Simulation summary

Formula	Space group	Case	Functional	Remark	Result	observed
CeThO4	P-3m1	-	r2SCAN	-	B0 168 GPa	-
AlHfTaO6 (130) surface	Pbcn	-	r2SCAN	-	surface energy σ 1.37 J m⁻²	-
Ag3Ge5P6	I-43m	(100) surface	r2SCAN	-	surface energy σ 0.91 J m⁻²	-
BaZn2O3	Cmc21	-	r²SCAN+rVV10	-	net magnetic moment μ 0.00 μ_B/atom	-
CsPb14GdS16	P4/mmm	-	r²SCAN+rVV10	the magnetic order is undecided	net magnetic moment μ 0.22 μ_B/atom	-
KTi3N4	P63/mmc	-	r2SCAN	-	B0 182 GPa	-
YZn8Co15S32	R-3m	-	r2SCAN	-	density ρ 4.64 g cm⁻³; ΔE vs. competing phases 37 meV/atom; atomisation energy per atom 3.94 eV/atom	-
Sc3BO6	Pnma	-	r2SCAN	-	density ρ 3.71 g cm⁻³; ΔE vs. competing phases 35 meV/atom; atomisation energy per atom 7.04 eV/atom	-
SrTa4Ru5	P4/mmm	-	r2SCAN	-	density ρ 12.65 g cm⁻³; ΔE vs. competing phases 95 meV/atom; atomisation energy per atom 6.79 eV/atom; DOS at EF 0.60 per eV per atom	-
MnGa15As15Te	R3m	-	r2SCAN	-	atomic volume 23.2 Å3/atom	-
Rb4Nb4SbO6(B2O5)3(BO3)	P1	-	r2SCAN	-	B0 37 GPa	-
PbAs2O6	P-31m	neutral point defect V_{O}	r2SCAN	-	change in total supercell magnetisation on introducing a vacancy 0.00 Bohr magnetons	-
La2CoRu	Amm2	-	r2SCAN	-	G-modulus 11 GPa; E 31 GPa	-
Bi3SeBr7 (10-12) surface	P3m1	-	r2SCAN	-	surface energy σ 0.13 J m⁻²	-
In3Ti8O17	C2/m	-	r2SCAN	-	atomic volume 13.0 Å3/atom	-
MoAlSiH	Pnma	-	r2SCAN	-	net magnetic moment μ 0.00 μ_B/atom	-
ReIrSi2 (100) surface	P21	-	r2SCAN	-	adsorption energy of the undissociated CH4 molecule with the r²SCAN meta-GGA -0.11 eV	-
IrAsTe (210) surface	P213	-	r²SCAN+rVV10	may be polar	surface energy σ 1.72 J m⁻²	-
Co2HgAs2	I4/mmm	-	r2SCAN	-	density ρ 7.50 g cm⁻³; ΔE vs. competing phases 165 meV/atom; atomisation energy per atom 3.13 eV/atom; DOS at EF 0.30 per eV per atom	-
MnNi2In2	P-3m1	-	r2SCAN	-	density ρ 8.14 g cm⁻³; ΔE vs. competing phases 50 meV/atom; atomisation energy per atom 3.65 eV/atom; DOS at EF 0.36 per eV per atom	-
Ta5N6	P6322	-	r²SCAN, at 300 K with vibrations	-	r2SCAN volume at 300 K including vibrational effects 11.09 Å3/atom	Ta5N6 (P63/mcm): volume 10.92 Å³/atom (diffraction)
Na2CaSi3B3	P63/mcm	-	r2SCAN	-	atomic volume 15.7 Å3/atom	-
LiMnPd14S16 (010) surface	Cm	-	r2SCAN	-	surface energy σ 1.06 J m⁻²	-
La2Sn2O7	Fd-3m	(110) surface	r2SCAN	-	surface energy σ 1.86 J m⁻²	-